DFT results

With HSEsol, we obtain for CsPt2S3 (R-3m) a volume of 25 Å³ per atom.

Measurements on CaBr2 (Pnnm) find a volume of 32.74 Å³/atom (diffraction). Calculations on CaCl2-type calcium bromide (Pnnm) with r2SCAN+rVV10 yield a volume of 32 Å³ per atom.

Calculations on cubic perovskite cesium magnesium fluoride with DFT (r2SCAN) yield a volume of 15 Å³ per atom.

Calculations on TlBeF4 (P-3) with DFT (r2SCAN) yield a volume of 15 Å³ per atom.

In the lab, CaTiSiO5 (C2/c) shows a volume of 11.45 Å³/atom (diffraction). With DFT (r2SCAN), we obtain for titanite (calcium titanium silicate) (C2/c) a volume of 12 Å³ per atom.

Calculations on RuNbO4 (Cmmm) with DFT (r2SCAN) yield a volume of 11 Å³ per atom.

Calculations on LiMgAlF6 (P-31c) with DFT (r2SCAN) yield a volume of 10 Å³ per atom.

Calculations on Gd3Mg2Au5 (R-3m) with r2SCAN+rVV10 yield a volume of 21 Å³ per atom.

In the lab, BaFe2O4 (Cmc21) shows a volume of 15.47 Å³/atom (diffraction). Calculations on BaFe2O4 (Ima2) with r2SCAN+U yield a volume of 16 Å³ per atom.

With DFT (r2SCAN), we obtain for Li2SrThO4 (Pmc21) a volume of 14 Å³ per atom.

Calculations on Fe9V3O16 (P2/m) with r2SCAN+U yield a volume of 11 Å³ per atom.

Calculations on vanadium(II) bromide (P-3m1) with HSE06+D3 yield a volume of 24 Å³ per atom.

Calculations on AlBF6 (Fm-3m) with DFT-PBE yield a volume of 10 Å³ per atom.

With DFT (r2SCAN), we obtain for TiFe4Si3 (Im-3m) a volume of 11 Å³ per atom.

With DFT (r2SCAN), we obtain for Na3TiF8 (Cmcm) a volume of 13 Å³ per atom.

Experimentally, Mn2O3 (Ia-3) has a volume of 10.48 Å³/atom (diffraction). With r2SCAN+rVV10, we obtain for manganese(III) oxide (Iba2) a volume of 10 Å³ per atom.